DFT results

We ran MACE-MPA-0 (machine-learned potential) on AlGaTi<sub>2</sub> [P4/mmm, no. 123] and found that its second-order elastic constant C<sub>44</sub> is 112.3 GPa, its Hill-averaged Poisson ratio is 0.262, its longitudinal wave velocity of the polycrystalline aggregate is 6.622 km/s, its isotropic aggregate V<sub>S</sub> is 3.763 km/s and its θ<sub>D</sub> from the mean sound velocity is 495.2 K. We ran SevenNet-l3i5 (machine-learned potential) on SrCl<sub>2</sub> [I4<sub>1</sub>/amd, no. 141] and found that its formation enthalpy is -2.50 eV atom⁻¹. In the lab, SrCl2 (Fm-3m) shows a formation enthalpy of -828.4 kJ/mol (298 K). When Zr<sub>2</sub>CaSrO<sub>6</sub> [P4/mmm, no. 123] is calculated with DFT (PBEsol), the cell volume per atom is 13.9 Å^3/atom. When CoAl4 [R-3m] is calculated with SevenNet-0 (machine-learned potential), the polycrystalline shear modulus in the Voigt-Reuss-Hill approximation is 22.15 GPa, the VRH Young's modulus is 61.87 GPa, the second-order elastic constant C<sub>11</sub> is 173.0 GPa, the second-order elastic constant C<sub>12</sub> is 112.2 GPa, the second-order elastic constant C<sub>13</sub> is 77.03 GPa and the second-order elastic constant C<sub>33</sub> is 95.48 GPa. When antifluorite Na2S [Fm-3m] (-0.8% biaxial strain in the (001) plane) is calculated with RPBE (remark: without LO-TO splitting), the ω<sub>max</sub>(Γ) is 196 cm^-1. We ran DFT-LDA on GaIn<sub>4</sub>N<sub>5</sub> [R-3m, no. 166] (remark: doubtful: the gap is so narrow that the bands may be inverted) and found that its effective mass of electrons is 0.21 mₑ. We ran DFT (PBEsol) on HgCdPBr [Pmm2, no. 25] and found that its cell volume per atom is 29.1 Å^3/atom. When Ga<sub>2</sub>AlP<sub>3</sub> [I-4m2, no. 119] (+3% (001) biaxial strain, out-of-plane dimension fixed) is calculated with mBJ, the m<sub>h</sub>* (harmonic average over directions) is 0.345 mₑ. We ran HSE06 hybrid DFT on GaScSi<sub>2</sub>O<sub>7</sub> [C2, no. 5] and found that its calculated direct band gap is 5.853 eV. When Pt<sub>4</sub>GeSi<sub>3</sub> [R3m, no. 160] is calculated with DFT (PBEsol), the electronic density of states near the Fermi level (within about 0.2 eV) is 0.223 states/eV per atom. We ran PBE+D3(BJ) on Al<sub>3</sub>InN<sub>4</sub> [P3m1, no. 156] and found that its effective mass of electrons is 0.30 mₑ. We ran GFN1-xTB (tight binding) on GaInP<sub>2</sub> [Cm, no. 8] (1 GPa) and found that its cell volume per atom is 23.7 Å^3/atom. We ran SevenNet-0 (machine-learned potential) on W3MoO12 [P4/mmm] and found that its second-order elastic constant C<sub>44</sub> is 58.31 GPa, its Hill-averaged Poisson ratio is 0.279, its longitudinal wave velocity of the polycrystalline aggregate is 7.776 km/s, its isotropic aggregate V<sub>S</sub> is 4.304 km/s and its θ<sub>D</sub> from the mean sound velocity is 587.1 K. When orthorhombic PbCsBr<sub>3</sub> (+2.4% (001) biaxial strain, out-of-plane dimension fixed) is calculated with DFT (PBEsol), the calculated band gap E<sub>g</sub> is 2.70 eV. We ran DFT (PBE) on pyrite-type MgTe2 [Pa-3] (+0.75% biaxial strain in the (111) plane) and found that its cell volume per atom is 30.2 Å^3/atom. In experiments on unstrained MgTe2 (Pa-3), the volume is 28.89 Å³/atom (diffraction). When SnWO5 [Pmn21] (-3.6% uniaxial strain along [001]) is calculated with DFT (PBEsol) (remark: doubtful), the strain-induced change in total energy is 10.24 meV per atom. When MoWSn<sub>2</sub>S<sub>8</sub> [Pmm2, no. 25] (-4.5% (100) biaxial strain, out-of-plane dimension fixed) is calculated with rev-vdW-DF2, the electronic density of states near the Fermi level (within about 0.4 eV) is 0.346 states/eV per atom. We ran DFT (PBE) on SnPbCs<sub>2</sub>I<sub>6</sub> [P4/mmm, no. 123] and found that its effective mass of electrons is 0.15 mₑ. When Fe<sub>3</sub>GeO<sub>5</sub> [Pmn2<sub>1</sub>, no. 31] is calculated with PBE+U, the cell volume per atom is 12.2 Å^3/atom. We ran MEAM (force field) on Ni<sub>9</sub>Fe<sub>2</sub>Mn [P4/mmm, no. 123] (biaxial ε<sub>∥</sub> = +1.5%, (001) plane) and found that its strain-induced change in total energy is 3.950 meV per atom and its average in-plane stress (σ<sub>xx</sub> + σ<sub>yy</sub>)/2 (tensile > 0) is 3.664 GPa. We ran PBEsol+D3 on Al<sub>3</sub>GaMg<sub>2</sub>O<sub>8</sub> [Cm, no. 8] (uniaxial strain ∥ [010]: +0.75%) and found that its effective mass of electrons is 0.34 mₑ. We ran r2SCAN meta-GGA on a 2D sheet of MoTe<sub>2</sub> and found that its electron affinity (EA) is 3.94 eV. We ran DFT-LDA on Zn<sub>2</sub>Hg<sub>2</sub>MgS<sub>5</sub> [Imm2, no. 44] and found that its calculated band gap E<sub>g</sub> is 0.87 eV. When tetragonal perovskite TiBaO<sub>3</sub> (+1% (001) biaxial strain, out-of-plane dimension fixed) is calculated with HSE06 hybrid DFT, the calculated band gap E<sub>g</sub> is 3.11 eV. In the lab, unstrained TiBaO3 (P4mm) shows a band gap of 3.2 eV.